First-principles data

In experiments on MgF2 (P42/mnm), the optical gap is 11.8 eV (single crystal, approximate one-photon absorption edge).
Q: What does PBEsol+D3(BJ) give for rutile MgF2 [P42/mnm] (started as rutile)?
A: The calculated band gap is 7.04 eV.

Task: estimate the mTASK result for MgAgBr3 [R-3] (on the lattice of MgAgCl3).
Answer: calculated band gap 4.63 eV

Q: What does MGGAC give for AsNO [I212121]?
A: The calculated band gap is 3.32 eV.

Task: estimate the LDA result for Cd5Zn [P-6m2].
Answer: calculated band gap 0.00 eV

Experiment gives unstrained ZnAs (Pbca) a band gap of 0.9 eV (diffuse reflectance).
Q: What does optB86b-vdW give for ZnAs [P-1] (on the lattice of ZnP)?
A: The calculated band gap is 0.00 eV.

Q: What does vdW-DF2 give for ordered Ga0.5Al0.5BAs2 [Amm2]?
A: The calculated band gap is 0.41 eV.

Q: What does LDA give for RuPd2NiGe2 [P-4m2] (+0.5% uniaxial strain along [001])?
A: The calculated band gap is 0.00 eV.

Task: estimate the HSE06 result for ordered GaP0.25As0.25Sb0.5 [R3m] (at 3 GPa) (remark: doubtful).
Answer: calculated band gap 0.21 eV